{"formula": "Hf1 O2 Sn3 Zr4", "sg": "Fmmm", "xc": "mBEEF", "E_f [eV per atom]": -1.0}
{"formula": "Al3 As1 P1 Sb1", "sg": "C222_1", "xc": "BEEF-vdW", "harmonic mean of the directional hole effective masses [m₀]": 0.297}
{"formula": "Co3 Ga1 Sc2", "sg": "R-3m", "case": "uniaxial strain ε = +0.5% along [1-100]", "xc": "optB88-vdW", "electronic density of states near the Fermi level (within about 0.2 eV) [states/eV per atom]": 1.159}
{"formula": "N4 Nb2 W1 Zr1", "sg": "P3m1", "xc": "LDA", "electronic density of states near the Fermi level (within about 0.2 eV) [states/eV per atom]": 0.415}
{"formula": "Ba1 N1 Nb1 O2", "sg": "P4mm", "xc": "DD-r2SCANH", "theoretical direct band gap [eV]": 3.389}
{"formula": "Mg3BN3 (magnesium boron nitride)", "sg": "P4/mmm", "xc": "MN15-L", "electron band mass [m₀]": 0.28}
{"formula": "PbF4 (lead tetrafluoride)", "sg": "Fdd2", "case": "using the ZrF4 cell parameters", "xc": "r2SCAN", "average distance from each atom to its closest neighbor [Å]": 2.065, "average nearest-neighbor distance at the 6-coordinate Pb site [Å]": 2.117}
{"formula": "Cu3 Pt1 Ta2", "sg": "R-3m", "xc": "HSE06", "remark": "without LO-TO splitting", "top zone-centre optical mode [cm^-1]": 344}
{"formula": "InAsO4", "sg": "Cmcm", "xc": "SCAN", "remark": "doubtful: it includes the strain energy of another functional's geometry", "E_f [eV per atom]": -1.6, "measured": "InAsO4 (phase not stated): formation enthalpy = -233.8 kcal/mol (298 K)"}
{"formula": "HgGa4As4Te", "sg": "R3m", "xc": "PBEsol", "E_f [eV per atom]": -0.2}
{"formula": "As (arsenic)", "sg": "R-3m", "xc": "vdW-DF-cx", "maximum zone-centre phonon frequency ω_max of the modelled cell [cm^-1]": 324.7}
{"formula": "As1 In1 Se1 Zn1", "sg": "R3m", "case": "+1% (0001) biaxial strain, out-of-plane dimension fixed", "xc": "PBEsol+D3", "theoretical direct band gap [eV]": 0.258}
{"formula": "Ba3As2P4N8O6", "sg": "P-1", "xc": "MACE-MPA-0 (machine-learned potential)", "atomic volume [Å³/atom]": 14}
{"formula": "Mo (molybdenum)", "sg": "Pm-3n", "xc": "PBEsol", "VRH Poisson's ratio": 0.332, "longitudinal acoustic velocity (polycrystalline average) [km/s]": 6.362, "polycrystalline transverse sound velocity [km/s]": 3.192, "Debye temperature (elastic) [K]": 426.5, "measured": "Mo (Im-3m): Poisson's ratio = 0.31 (polycrystal, 295 K), longitudinal speed of sound = 6.25 km/s (298 K), transverse speed of sound = 3.4 km/s (293 K); Mo (β): Debye temperature = 460 K (calorimetric)"}
{"formula": "Au1 C1 N1 O1", "sg": "Cmcm", "xc": "PBEsol", "theoretical direct band gap [eV]": 1.451}
{"formula": "As1 Ca2 H1", "sg": "P-3m1", "xc": "r2SCAN", "wavenumber of the lowest-lying optical phonon at the Brillouin zone centre (negative if imaginary) [cm^-1]": -482.6}
{"formula": "Pb3 Si1", "sg": "Pmma", "xc": "LDA", "remark": "without LO-TO splitting", "top zone-centre optical mode [cm^-1]": 296}
{"formula": "Mo3 Si2", "sg": "P4/mbm", "xc": "PBEsol", "atomic volume [Å³/atom]": 14}
{"formula": "Ba1 Hf1 O8 P2", "sg": "C2/m", "case": "uniaxial strain ε = -1.5% along [001]", "xc": "HSE06", "theoretical E_gap [eV]": 6.8}
{"formula": "Ag2 K1 Rb1 Te2", "sg": "P-3m1", "xc": "r2SCAN", "remark": "without LO-TO splitting", "top zone-centre optical mode [cm^-1]": 133}
{"formula": "Ag2 Ge1 La1 Si1", "sg": "I4mm", "case": "-1.2% isotropic strain within the (001) plane", "xc": "LDA", "electronic density of states near the Fermi level (within about 0.2 eV) [states/eV per atom]": 0.251}
{"formula": "Ba4In3Ga3Si2", "sg": "Imm2", "xc": "PBEsol", "atomic volume [Å³/atom]": 30}
{"formula": "BaSe3 (barium triselenide)", "sg": "Cmcm", "xc": "r2SCAN", "remark": "without LO-TO splitting", "top zone-centre optical mode [cm^-1]": 276}
{"formula": "Hf4Ta2Nb2SiGe3", "sg": "C2", "xc": "PET-OMat-S (machine-learned potential)", "E_f [eV per atom]": -0.6}
{"formula": "As1 Bi1 Sc2", "sg": "R-3m", "xc": "optB88-vdW", "atomic volume [Å³/atom]": 24}
{"formula": "Ge1 Si7 Ta2 W2", "sg": "I4mm", "xc": "PET-MAD-S 1.6 (machine-learned potential)", "E_f [eV per atom]": -0.3}
{"formula": "Ag1 Cs1 F6 Fr1 Ga1", "sg": "F-43m", "xc": "r2SCAN", "average ε_∞": 2.579, "directionally averaged long-wavelength refractive index": 1.606, "n_e − n_o": 0.000}
{"formula": "Ag1 F3 Na2", "sg": "Immm", "xc": "r2SCAN+SOC", "atomic volume [Å³/atom]": 13}
{"formula": "Ge1 Pt2 Si1 Ti2", "sg": "R3m", "xc": "PBEsol", "atomic volume [Å³/atom]": 17}
{"formula": "Sb1 Se2 Te3", "sg": "Pm", "xc": "PET-OMAD-S (machine-learned potential)", "B_0 [GPa]": 44}
{"formula": "InScCu2O2Te2", "sg": "P4mm", "xc": "MS0", "electronic density of states near the Fermi level (within about 0.2 eV) [states/eV per atom]": 0.228}
{"formula": "TiNbCu6", "sg": "P4/mmm", "xc": "SevenNet-0 (machine-learned potential)", "Hill-averaged shear modulus G_H [GPa]": 27.79, "Hill-averaged Young's modulus [GPa]": 78.49, "elastic constant C11 [GPa]": 198.8, "elastic constant C12 [GPa]": 102.5, "elastic constant C13 [GPa]": 144.1, "elastic constant C33 [GPa]": 160.0}